SnAgY in P-62m, #189 / PET-OMAD-S (machine-learned potential) (remark: without LO-TO splitting) / highest phonon wavenumber at q = 0 (without LO–TO splitting): 181 cm^-1
zinc-blende CdTe in F-43m, #216, ε_[001] = +2.4%, uniaxial / PBEsol (remark: without LO-TO splitting) / highest phonon wavenumber at q = 0 (without LO–TO splitting): 143 cm^-1; vs lab value: unstrained CdTe (F-43m): highest zone-centre phonon 141 cm⁻¹ (Raman scattering)
Ag₂Ru in Fm-3m, #225 / PBEsol (remark: without LO-TO splitting) / highest phonon wavenumber at q = 0 (without LO–TO splitting): 192 cm^-1
SrBaO₂ in R-3m, #166 / PBEsol (remark: without LO-TO splitting) / highest phonon wavenumber at q = 0 (without LO–TO splitting): 410 cm^-1
SiGe in R-3m, #166, ε_[11-20] = +2%, uniaxial / PBEsol (remark: without LO-TO splitting) / highest phonon wavenumber at q = 0 (without LO–TO splitting): 466 cm^-1; vs lab value: Si0.5Ge0.5 (diamond-type random alloy, Fd-3m): highest zone-centre phonon 490 cm⁻¹ (film, 300 K, Raman scattering)
Ga₂PAs in P-4m2, #115, cell parameters taken from In₂PAs / GFN1-xTB (tight binding) (remark: without LO-TO splitting) / highest phonon wavenumber at q = 0 (without LO–TO splitting): 231 cm^-1
wurtzite ZnO in P63mc / PBE+D3 (remark: without LO-TO splitting) / highest phonon wavenumber at q = 0 (without LO–TO splitting): 528 cm^-1; vs lab value: highest zone-centre phonon 551.7 cm⁻¹ (single crystal, 10 K, inelastic neutron scattering)
Al₃P₂As in Pmm2, #25, sheared by +2.4% between the [001] and [100] axes / PET-MAD-S 1.6 (machine-learned potential) (remark: without LO-TO splitting) / highest phonon wavenumber at q = 0 (without LO–TO splitting): 461 cm^-1
Ca2Sc2CAs2 in P-6m2, +3.6% uniaxial strain along [0001] / PET-MAD-S 1.6 (machine-learned potential) (remark: without LO-TO splitting) / highest phonon wavenumber at q = 0 (without LO–TO splitting): 397 cm^-1
InGa2AlO6 in R3, -1.2% biaxial strain in the (0001) plane / PBEsol (remark: without LO-TO splitting) / highest phonon wavenumber at q = 0 (without LO–TO splitting): 678 cm^-1
Al2O3 in R3m, -2.4% uniaxial strain along [0001] / PBEsol (remark: without LO-TO splitting) / highest phonon wavenumber at q = 0 (without LO–TO splitting): 839 cm^-1; vs lab value: unstrained Al2O3 (corundum, R-3c): highest zone-centre phonon 751 cm⁻¹ (ceramic, Raman backscattering)
MoCuCsS₄ in F-43m, #216 / PBEsol (remark: without LO-TO splitting) / highest phonon wavenumber at q = 0 (without LO–TO splitting): 528 cm^-1
TaGa in Cmmm, #65, ε_[010] = -3%, uniaxial / MACE-MPA-0 (machine-learned potential) (remark: without LO-TO splitting) / highest phonon wavenumber at q = 0 (without LO–TO splitting): 187 cm^-1
Nb₂YLaO₈ in I-4, #82 / SevenNet-l3i5+D3(BJ) (machine-learned potential) (remark: without LO-TO splitting) / highest phonon wavenumber at q = 0 (without LO–TO splitting): 773 cm^-1
MoWSe₄ in P-6m2, #187, under biaxial strain of -1.2% in the (0001) plane / PBE+D3(BJ) (remark: without LO-TO splitting) / highest phonon wavenumber at q = 0 (without LO–TO splitting): 352 cm^-1
AlB₂P₂Sb in P3m1, #156 / PET-OMat-S+D3(BJ) (machine-learned potential) (remark: without LO-TO splitting) / highest phonon wavenumber at q = 0 (without LO–TO splitting): 722 cm^-1
beta-Si₃N₄ in P6₃/m, #176, P63/m starting geometry / PBEsol (remark: without LO-TO splitting) / highest phonon wavenumber at q = 0 (without LO–TO splitting): 1040 cm^-1; vs lab value: highest zone-centre phonon 1047 cm⁻¹ (Raman)
HgFe₄Mn₂Ge in R-3m, #166 / SevenNet-l3i5 (machine-learned potential) (remark: not the ground state; doubtful: it relaxed to a cell whose proportions differ from the given one's by over 8%; without LO-TO splitting) / highest phonon wavenumber at q = 0 (without LO–TO splitting): 396 cm^-1
CdMg₃N in Pm-3m, #221 / SevenNet-0 (machine-learned potential) (remark: without LO-TO splitting) / highest phonon wavenumber at q = 0 (without LO–TO splitting): 315 cm^-1
GeSiO₄ in Cmmm, #65, under biaxial strain of +0.75% in the (001) plane / PBE (remark: without LO-TO splitting) / highest phonon wavenumber at q = 0 (without LO–TO splitting): 840 cm^-1
cubic NbC, under biaxial strain of +1.6% in the (001) plane / SCAN (remark: without LO-TO splitting) / highest phonon wavenumber at q = 0 (without LO–TO splitting): 527 cm^-1; vs lab value: unstrained NbC (Fm-3m): zone-centre TO phonon 17 THz, or 567 cm⁻¹ (zone-centre optical mode, TO and LO not distinguished)
rock-salt TiN, ε_[111] = +0.5%, uniaxial / MEAM (force field) (remark: without LO-TO splitting) / highest phonon wavenumber at q = 0 (without LO–TO splitting): 473 cm^-1
rock-salt TiC / PBEsol (remark: without LO-TO splitting) / highest phonon wavenumber at q = 0 (without LO–TO splitting): 541 cm^-1
IrCu6Al in R-3m / SevenNet-l3i5 (machine-learned potential) (remark: without LO-TO splitting) / highest phonon wavenumber at q = 0 (without LO–TO splitting): 277 cm^-1